First-principles data

When CsKTlGaPb₂ in Pmm2 (1/1 SL) is calculated with PET-OMat-S (machine-learned potential), the V/N is 39.0 A^3/atom.
Experiment gives ZnTe (F-43m) a volume of 28.22 Å³/atom (diffraction). When NaCl-type ZnTe is calculated with PET-OMat-S (machine-learned potential), the V/N is 24.2 A^3/atom.
We ran AM05 on Nb5V5Pd2 in Pmmm (1 + 1 superlattice) and found that its V/N is 15.4 A^3/atom.
We ran GGA-PBEsol on MnCu₄ZnIn₂ in P4/mmm and found that its V/N is 14.2 A^3/atom.
When Ti₄MnCr in Cmme (2/2 SL) is calculated with PET-OMat-S (machine-learned potential), the V/N is 14.9 A^3/atom.
When WMoAsPBr₂ in P3m1 (2/2 SL) is calculated with rev-vdW-DF2, the V/N is 19.8 A^3/atom.
When MnCdSe₂ in P6̄m2 (4/4 SL) is calculated with r²SCAN (remark: not the ground state), the V/N is 21.9 A^3/atom.
We ran GGA-PBEsol on Mn₂CoNiSi₂ in P2₁/c (2/2 SL) and found that its V/N is 11.4 A^3/atom.
When MgZnO₂ in P3m1 (3/3 SL) is calculated with r²SCAN, the V/N is 11.8 A^3/atom.
When TaNbCo₄ in Pmma (2/2 SL) is calculated with r²SCAN, the V/N is 12.4 A^3/atom.
When Ti2W2S5Se3 in Cm is calculated with r2SCAN+D3(BJ), the V/N is 19.3 A^3/atom.
When TaNbAl₆ in P4/nmm (2/2 SL) is calculated with r²SCAN, the V/N is 15.7 A^3/atom.